Calculations on CrTi15S32 [R-3m] with r2SCANh yield a theoretical bandgap energy of 0.00 eV.
With r2SCAN+rVV10, we obtain for Hg5Se [C2/m] a magnetization M of 0.00 μ_B/atom.
Calculations on SrO3 [Aea2] with r2SCAN+rVV10 yield a magnetization M of 0.00 μ_B/atom.
With DFT (r2SCAN), we obtain for SrPt3O6 [Cmmm] a G-modulus of 65 GPa and a Young's modulus of 176 GPa.
With r2SCAN+U, we obtain for rosiaite-type MnSb2O6 a highest magnetic moment on any atom of 4.37 Bohr magnetons, a μ_0M_s of 0.00 T and an E(lowest non-FM order) − E(FM) of -4 meV per magnetic atom. As measured, it has a saturation moment per atom of 0.5444 μB (powder, in a saturating field, 2.4 K, pulsed-field magnetisation up to 25 T). As measured, MnSb2O6 (P321) has an ordered moment of 4.12 μB (for Mn, 6 K, neutron powder diffraction).
With r2SCAN+rVV10, we obtain for Cs2BiSb2 [Fmmm] a D_calc of 5.02 g/cm3, an E_hull (compound itself excluded from the hull) of 30 meV/atom and a cohesion energy of 2.41 eV/atom.
With DFT (r2SCAN), we obtain for the (100) surface of Ti3InN [Pm-3m] an adsorption energy E_ads of H at the r2SCAN level of -0.744 eV.
Calculations on Ga4GeSb2Se [I-42m] with DFT (r2SCAN) yield a magnetization M of 0.00 μ_B/atom.
With HSEsol, we obtain for Mg24Zn8Te31Se [R3m] a theoretical Eg (with SOC) of 2.40 eV, a D_calc of 4.22 g/cm3 and an E_hull (compound itself excluded from the hull) of 18 meV/atom.
With DFT (r2SCAN), we obtain for thortveitite-type Sc2Si2O7 a ΔHf of -3.44 eV/atom.
With r2SCAN+rVV10, we obtain for a CdZn3Se4(1 2 0) slab [Pmn2_1] an E_surf of 0.49 J/m2.
With r2SCAN+rVV10, we obtain for Li2Mn3I8 [R-3m] a G-modulus of 9 GPa and a Young's modulus of 23 GPa.
Calculations on AcAgOSe [P4/nmm] with hybrid DFT (HSE06) yield a theoretical bandgap energy of 1.93 eV.
Calculations on Ga2TeSe2 [I4_1md] with DFT (r2SCAN) yield an ion-clamped dielectric constant (r²SCAN) of 6.44.
With DFT (r2SCAN), we obtain for a Nb5Mo5Si6(5 1 -1) slab [Cm] an E_surf of 2.47 J/m2.
With r2SCAN+rVV10, we obtain for CuInSiTe4 [I-4] a magnetization M of 0.00 μ_B/atom.
With DFT (r2SCAN), we obtain for LiB [P6_3/mmc] a G-modulus of 38 GPa and a Young's modulus of 98 GPa.
With DFT (r2SCAN), we obtain for Ni2Ir [I4/mmm] a highest magnetic moment on any atom of 0.87 Bohr magnetons, a μ_0M_s of 0.73 T, a spin polarization ratio at the Fermi energy (absolute value) of 37 % and an E(lowest non-FM order) − E(FM) of 32 meV per magnetic atom.
With DFT-PBEsol, we obtain for the (001) surface of Sm3Co2Ge3 [Cmcm] (no spin) an E_surf of 1.12 J/m2.
With r2SCANh, we obtain for Cu8Hg3WSi4Te8Se8 [P1] a highest magnetic moment on any atom of 0.97 Bohr magnetons and a μ_0M_s of 0.03 T.
With r2SCAN+rVV10, we obtain for LiPbI3 [R-3] a ΔHf of -0.96 eV/atom.
Calculations on Tl2PbZrS4 [C2/c] with DFT (r2SCAN) yield a G-modulus of 24 GPa and a Young's modulus of 61 GPa.
Calculations on Ba8Sr7Bi8PdIn8O48 [P1] with B3LYP yield a mean atomic volume of 15.1 A^3/atom.
Calculations on MnIrO4 [Cmmm] with r2SCAN+rVV10 yield a mean atomic volume of 10.0 A^3/atom.